Computed values

Sn$_{3}$PbO$_{4}$ (space group Cm, monoclinic) by LDA => volume per atom 16.6 A^3/atom
AsBr₅Mg₄ (space group P6̄2m, No. 189) by PBEsol => volume per atom 28.7 A^3/atom
ordered Ga$_{0.5}$Al$_{0.5}$As (space group P3m1, trigonal), -0.8% biaxial strain in the (0001) plane by PBEsol => volume per atom 22.7 A^3/atom
zinc-blende ZnSe (space group F-43m) by MACE-MPA-0 (machine-learned potential) => volume per atom 23.7 A^3/atom [measured: volume 22.55 Å³/atom (diffraction)]
NbMo (space group Pm-3m, cubic) by r2SCAN => volume per atom 16.7 A^3/atom
TiZr$_{2}$O$_{6}$ (space group P-3m1, trigonal) by r2SCAN => volume per atom 10.4 A^3/atom
Si4GeSn3 (space group Cm), -3% biaxial strain in the (001) plane by SevenNet-0 (machine-learned potential) (remark: doubtful: it relaxed to a cell whose proportions differ from the given one's by over 8%) => volume per atom 25.0 A^3/atom
NaGeI$_{3}$ (space group R3m, rhombohedral) by LDA => volume per atom 39.7 A^3/atom
cubic LaAlO$_{3}$, +1% uniaxial strain along [110] by PET-OMAD-S (machine-learned potential) => volume per atom 11.0 A^3/atom [measured: unstrained LaAlO3 (Pm-3m): volume 11.08 Å³/atom (diffraction)]
In$_{6}$AlSb$_{7}$ (space group R3, rhombohedral), -3.6% biaxial strain in the (0001) plane by PET-OMat-S (machine-learned potential) => volume per atom 33.7 A^3/atom
orthorhombic tridymite (SiO$_{2}$) (space group C222$_{1}$, orthorhombic) by Tersoff (force field) => volume per atom 15.7 A^3/atom [measured: volume 15.08 Å³/atom (diffraction)]
ordered Mg$_{0.5}$Zn$_{0.5}$O (space group R-3m, rhombohedral) by rigid-ion Morse (force field) => volume per atom 9.3 A^3/atom
CdIn$_{2}$SnO$_{6}$ (space group P-6m2, hexagonal) by MACE-MPA-0 (machine-learned potential) => volume per atom 14.4 A^3/atom
ordered GaP$_{0.5}$Sb$_{0.5}$ (space group P-4m2, tetragonal) by MACE-MPA-0 (machine-learned potential) => volume per atom 25.0 A^3/atom
Pr$_{3}$AlC (space group Pm-3m, cubic) by SevenNet-l3i5 (machine-learned potential) => volume per atom 27.3 A^3/atom
Ir3CrO6 (space group Cmmm) by PBE+U => volume per atom 11.7 A^3/atom